First-principles data

VMoN2 (P-3m1), neutral molybdenum vacancy defect (Va(Mo)), periodic cell with 36 atoms by r2SCAN+rVV10 → density of states within about 0.4 eV of the Fermi energy 0.433 states/eV per atom
Nb3WSi8 (Immm), neutral niobium vacancy defect (Vac(Nb)) (site 2 of 2), periodic cell with 36 atoms by r2SCAN → density of states within about 0.4 eV of the Fermi energy 0.369 states/eV per atom
Zr5Bi3As (P63/mcm), neutral Zr vacancy (8-fold site), 36-atom cell by PBE → density of states within about 0.4 eV of the Fermi energy 0.597 states/eV per atom
Heusler Ni2MnIn by PBE → density of states within about 0.4 eV of the Fermi energy 0.681 states/eV per atom, spin polarization near the Fermi level -31.99 %, maximum atom-resolved spin moment 3.578 μB [experiment: ordered moment 3.7 μB (for Mn, 15 K, XMCD)]
FeCo3 (P4/mmm) by PBEsol → density of states within about 0.4 eV of the Fermi energy 1.167 states/eV per atom, spin polarization near the Fermi level -40.81 %, maximum atom-resolved spin moment 2.421 μB
PtPdSi2 (Pmn21), neutral silicon vacancy defect (Vac(Si)) (site 1 of 2), periodic cell with 32 atoms by rev-vdW-DF2 → density of states within about 0.4 eV of the Fermi energy 0.261 states/eV per atom
HfSSe (P-6m2), neutral sulfur vacancy defect (Vac(S)), periodic cell with 24 atoms by rev-vdW-DF2 → density of states within about 0.4 eV of the Fermi energy 0.208 states/eV per atom
In3Al3N4P2 (P3m1), Ge substituting for Al (next to 3 N), 16.7% Ge by PBE → density of states within about 0.4 eV of the Fermi energy 0.124 states/eV per atom
Th8Cd3Cu (P422), substitutional gallium impurity at the cadmium site (Ga(Cd)) (site 3 of 3), site fraction 1/6 by r2SCAN → density of states within about 0.4 eV of the Fermi energy 1.097 states/eV per atom
MoSiC2 (P63mc), neutral interstitial carbon (C(i)), periodic cell with 32 atoms by r2SCAN → density of states within about 0.4 eV of the Fermi energy 0.430 states/eV per atom
TaS2 (R-3m) by LDA → density of states within about 0.4 eV of the Fermi energy 0.443 states/eV per atom
NbWSe2Te2 (P-6m2), substitutional antimony impurity at the tungsten site (Sb(W)), site fraction 1/4 by PBE+D3(BJ) → density of states within about 0.4 eV of the Fermi energy 0.623 states/eV per atom